Computed values

We ran PBEsol on tetragonal RhCo$_{3}$Ni$_{2}$Ga$_{6}$ (space group I4/mmm, no. 139) (+1.5% (110) biaxial strain) and found that its net moment is 0.11 μB per atom.

We ran HSE06 on cubic perovskite SrFeO3 (space group Pm-3m) (+2% biaxial strain in the (001) plane, other dimensions held) and found that its net moment is 0.80 μB per atom. When unstrained SrFeO3 (Pm-3m) is measured, the saturation moment per atom is 0.7 μB (in a saturating field, 4 K, pulsed-field magnetization along [111]).